## InGaS2 (space group R3m), 2D sheet, 1-layer
HSE06@PBE results
remark: doubtful
conduction band minimum below the vacuum level: 3.98 eV

## WMoO6 (space group Pm), sheet, 2 layers
r2SCAN results
remark: doubtful
conduction band minimum below the vacuum level: 8.11 eV

## HgTe (space group F-43m), (110) surface, 4.7 Å film
PBE results
conduction band minimum below the vacuum level: 3.80 eV
lab value: HgTe (F-43m): electron affinity = 5.5 eV

## InGaNAs(11-20) (space group P3m1), 3.7 Å thick
PBEsol results
conduction band minimum below the vacuum level: 3.60 eV

## Ge2Si3C3Sn2(11-20) (space group R3m), 7.3 Å thick
PBE results
conduction band minimum below the vacuum level: 4.30 eV

## InGaAlSb3(100) (space group Imm2), 8.9 Å thick
PBEsol+D3 results
conduction band minimum below the vacuum level: 3.84 eV

## CuAlTe2 (space group I-42d), (110) surface, 6.4 Å film
PBE+D4 results
conduction band minimum below the vacuum level: 4.90 eV

## Sb2S3 (antimony sulfide) (space group C2/m), 2D sheet, 1-layer
HSE03 results
conduction band minimum below the vacuum level: 4.67 eV

## CsRbCl2(110) (space group P4/mmm), 13.5 Å thick
HSE06@PBE results
conduction band minimum below the vacuum level: 0.91 eV

## Ga2SeS, 2D sheet
HSE06@PBE results
remark: doubtful
conduction band minimum below the vacuum level: 3.56 eV

## B1 rubidium chloride(001), 16.7 Å thick
r2SCAN results
conduction band minimum below the vacuum level: 0.84 eV
lab value: RbCl (Fm-3m): electron affinity = 0.5 eV (film, photoelectric yield with synchrotron radiation)

## CdTiCl6, Nb-for-Ti substitution (Nb_Ti) in a sheet, 1-in-4 replacement
LDA results
conduction band minimum below the vacuum level: 5.87 eV

## GaAlO3(11-20) (space group R-3), 4.9 Å thick
PBE+D3(BJ) results
conduction band minimum below the vacuum level: 4.91 eV

## Ga2Al3As4Sb(11-20) (space group R3m), 8.2 Å thick
optB88-vdW results
conduction band minimum below the vacuum level: 4.16 eV

## KScO2 (space group R-3m), (11-20) surface, 9.6 Å film
HSE06 results
conduction band minimum below the vacuum level: 1.05 eV

## InScAl2O6 (space group P21/c), (010) surface, 5.1 Å film
PBEsol results
conduction band minimum below the vacuum level: 4.15 eV

## Si2GeSn(11-20) (space group R3m), 8.1 Å film with H-terminated surfaces
r2SCAN results
conduction band minimum below the vacuum level: 3.38 eV

## brookite TiO2 (space group Pbca), (010) surface, 9.3 Å film
PBE results
conduction band minimum below the vacuum level: 5.22 eV
lab value: TiO2 (phase not stated): electron affinity = 4.1 eV

## CrPS4 (chromium thiophosphate), 2D sheet
r2SCAN results
conduction band minimum below the vacuum level: 4.68 eV

## MoSSe (space group P-3m1), 2D sheet, 2 monolayers
r2SCAN+D3(BJ) results
remark: doubtful
conduction band minimum below the vacuum level: 5.17 eV

## CdHgS2, (11-20)-oriented slab, thickness ~8 Å, Se replacing the outermost S atoms
PBEsol results
conduction band minimum below the vacuum level: 4.41 eV

## InGaSb2(11-20) (space group P3m1), 4.5 Å thick
HSE06 results
conduction band minimum below the vacuum level: 3.55 eV

## B3N2P (space group P3m1), (11-20) surface, 5.5 Å film
PBE results
conduction band minimum below the vacuum level: 3.96 eV

## GaAl2P3(010) (space group Imm2), 5.8 Å thick
HSE06@PBE results
conduction band minimum below the vacuum level: 4.79 eV